Calculated properties

Task: estimate the r2SCAN result for In₆P₅N (P31m, No. 157) (at the lattice parameters of In₆As₅N).
Answer: calculated bandgap 0.00 eV

Task: estimate the MACE-MPA-0 (machine-learned potential) result for PbZnSSe (Pmm2, No. 25).
Answer: lowest zone-center optical phonon frequency (negative if imaginary) 44.64 1/cm

Task: estimate the rSCAN result for V3S4 (P63/m).
Answer: density of states N(E) averaged over approximately EF ± 0.4 eV 0.506 states/eV per atom

Task: estimate the rev-vdW-DF2 result for WMoS₂Se₂ (P6̄m2, No. 187) (biaxial ε∥ = +3%, (0001) plane).
Answer: atomic volume 20.4 Å3/atom

Task: estimate the GW (G0W0 from PBE) result for InAl₃As₄ (Pm, No. 6).
Answer: calculated bandgap 1.77 eV

Task: estimate the MACE-MPA-0 (machine-learned potential) result for CdGaS₂Cl (P2/m, No. 10) (remark: doubtful: the cell is unstable against strain in DFT).
Answer: GH 16.91 GPa, Young's modulus E in the Hill approximation 44.86 GPa, Poisson's ratio (Voigt–Reuss–Hill average) 0.326, polycrystalline longitudinal sound velocity 4.128 km/s, polycrystalline transverse sound velocity 2.097 km/s and elastic-constant Debye temperature TD 241.5 K

Task: estimate the LDA result for HgCdSeTe (P3m1, No. 156).
Answer: bulk modulus K 58 GPa

Q: What does PBE give for Cr₂SeTe (P3̄m1, No. 164)?
A: The magnetic moment is 1.94 μ_B/atom.

Q: What does SevenNet-l3i5 (machine-learned potential) give for Fe8Co7Pt (P4/mmm)?
A: The bulk modulus K is 102 GPa.

Q: What does PBE give for ScTaB4 (Pmmm)?
A: The formation energy is -0.90 eV/atom.

Q: What does vdW-DF-cx give for KNaNiF₄ (I4mm, No. 107)?
A: The magnetic moment is 0.29 μ_B/atom.

Q: What does r2SCAN give for CuZr (Cm) (+0.8% uniaxial strain along [100])?
A: The calculated bandgap is 0.00 eV.

Q: What does PBEsol give for MgInCH (P4/mmm, No. 123)?
A: The mass per unit volume is 5.032 g cm⁻³, the average nearest-neighbor distance is 2.196 angstrom, the lattice constant a is 3.381 angstrom, the c is 4.391 angstrom and the mean distance d_avg of the 6 nearest atoms from the In site is 2.326 angstrom.

Task: estimate the PBE result for a sheet of InGaSSe.
Answer: VBM depth below vacuum 5.91 eV

Task: estimate the GW (G0W0 from PBE) result for Y₂SSe₂ (P6̄m2, No. 187).
Answer: calculated direct band gap 2.844 eV

Q: What does WC give for YS (Fm3̄m, No. 225) (at the lattice parameters of ScS)?
A: The calculated bandgap is 0.00 eV.
In experiments on unstrained YS (Fm-3m), the band gap is 0 eV (a metal, no gap).

Q: What does MACE-MPA-0 (machine-learned potential) give for IrPt7Si8 (Pm)?
A: The GH is 71.95 GPa, the Young's modulus E in the Hill approximation is 192.7 GPa, the Poisson's ratio (Voigt–Reuss–Hill average) is 0.339, the polycrystalline longitudinal sound velocity is 4.908 km/s, the polycrystalline transverse sound velocity is 2.424 km/s and the elastic-constant Debye temperature TD is 327.7 K.

Task: estimate the PBE+D3(BJ) result for Hf₂TiSe₆ (P3̄m1, No. 164) (biaxial ε∥ = +2.4%, (112̄0) plane).
Answer: lattice strain perpendicular to the (112̄0) planes -0.611 %

Task: estimate the WC result for V4AlC3 MAX phase (P63/mmc) (+3% biaxial strain in the (0001) plane).
Answer: density of states N(E) averaged over approximately EF ± 0.4 eV 0.500 states/eV per atom

Task: estimate the PBE+D3 result for T′-La2CuO4 (I4/mmm) (+1.5% uniaxial strain along [100]).
Answer: strain energy Es 1.392 meV per atom and stress along the uniaxial loading direction (positive for tension) 2.128 GPa

Q: What does PBE give for rhombohedral CsGeBr₃ (biaxial ε∥ = +1%, (0001) plane)?
A: The lattice constant a is 8.126 angstrom, the c is 10.27 angstrom, the mass per unit volume is 3.776 g cm⁻³, the average nearest-neighbor distance is 2.866 angstrom, the minimum first-shell distance around Ge is 2.566 angstrom and the distance from germanium to the furthest atom in its first coordination sphere is 2.566 angstrom.
In the lab, unstrained CsGeBr3 (R3m) shows a = 7.905, c = 9.976 Å (powder X-ray diffraction).

Q: What does PBE give for LiBiSn₂O₆ (P4/mmm, No. 123)?
A: The GH is 67.27 GPa, the Young's modulus E in the Hill approximation is 175.0 GPa, the elastic stiffness c11 is 266.1 GPa, the elastic stiffness c12 is 71.71 GPa and the elastic stiffness c13 is 93.06 GPa.

Task: estimate the PET-OMat-S (machine-learned potential) result for LiInHf₂O₆ (Pmm2, No. 25) (under 12 GPa).
Answer: atomic volume 12.6 Å3/atom

Q: What does PBE give for CoAs (P63/mmc)?
A: The ρ0 × λ (∥ c) is 10.06 10⁻¹⁶ Ω m².

Task: estimate the AM05 result for Pd3Sn2Sb2 (Cm).
Answer: calculated bandgap 0.00 eV

Task: estimate the LDA result for Cr₃SnP (P4̄2₁m, No. 113) (remark: doubtful: it includes the strain energy of another functional's geometry).
Answer: formation energy 0.16 eV/atom

Q: What does SevenNet-l3i5 (machine-learned potential) give for HfTiN2 (C2/m)?
A: The bulk modulus K is 275 GPa.

Task: estimate the GFN1-xTB (tight binding) result for wurtzite BP.
Answer: atomic volume 12.0 Å3/atom
In experiments on BP (F-43m), the volume is 11.77 Å³/atom (diffraction).

Q: What does r2SCAN give for delafossite CuTaN2 (R-3m) (+2.4% biaxial strain in the (0001) plane)?
A: The lattice strain perpendicular to the (0001) planes is -1.225 %.

Task: estimate the PBE result for Sr₂CP₂Cl₂ (C2/m, No. 12).
Answer: lattice constant a 8.758 angstrom, b-axis lattice constant 5.222 angstrom, c 8.775 angstrom, mass per unit volume 2.748 g cm⁻³, average nearest-neighbor distance 2.379 angstrom and interaxial angle β in the conventional cell 105.5 degrees

Task: estimate the CHGNet 0.3.0 (machine-learned potential) result for CdHgNi₄O₈ (F4̄3m, No. 216).
Answer: lowest zone-center optical phonon frequency (negative if imaginary) 65.90 1/cm

Task: estimate the PET-OMat-S (machine-learned potential) result for CdI2-type FeCl₂ (input structure in space group C2/m) (remark: doubtful: it includes the strain energy of another functional's geometry).
Answer: energy difference ΔE with respect to the R3̄m phase 0.86 meV per atom